crystal; space group; case; theory; volume [Å³ per atom]; experiment
Sn7SiO16; C2; -; r²SCANh; 11.2; -
Ba₂LuSbO₆; #225; -; r²SCAN+rVV10; 14.6; -
Cu₂ZnSiSeS₃; #8; -; r²SCAN; 18.6; -
Ni2SiO4; Fd-3m; -; HSE; 9.3; volume 9.30 Å³/atom (293 K, diffraction)
RbAlH₂; #63; -; r²SCAN+rVV10; 20.9; -
PdZn₄; #87; -; r²SCAN; 13.9; -
Bi2SbSe3; P-3m1; -; r²SCAN+D4; 29.9; -
Y₁₅MoAu₁₆; #225; -; r²SCAN; 22.7; -
Th2OsSb; P21/m; -; r²SCAN+rVV10; 27.0; -
Y₃Zn₇Ga₄; #12; -; r²SCAN; 17.7; -
PbHf₂₄Ge₇O₆₄; #111; -; r²SCAN; 10.9; -
MnFeB2; Amm2; -; r²SCAN; 8.3; -
hR24-WB₃; -; -; r²SCAN+rVV10; 9.1; -
Bi2Te2S; Pnma; -; r²SCAN+rVV10; 31.2; Bi2Te2S (R-3m): volume 32.29 Å³/atom (diffraction)
CuAlSiO₄; #82; non-spin-polarized; r²SCAN; 11.8; -
GaZr₆N₄; #63; -; r²SCAN; 14.3; -
CdP₄; #14; -; r²SCAN+rVV10; 20.4; volume 20.67 Å³/atom (diffraction)
CaPd₂In₇; #139; -; r²SCAN; 23.2; -
α-Dy; -; non-spin-polarized; r²SCAN; 32.0; Dy (P63/mmc): volume 31.52 Å³/atom (diffraction)
ZnAl₁₀O₁₆; #160; -; r²SCAN; 9.3; -
Fe₃Pd₁₃; #123; -; r²SCAN; 14.5; -
post-perovskite NaIrO₃; -; -; r²SCAN+rVV10; 11.0; -
TiTa₈W₂; #12; -; GGA-PBEsol; 17.1; -
Bi₂₅AlO₃₉; #146; non-spin-polarized; r²SCAN; 16.4; -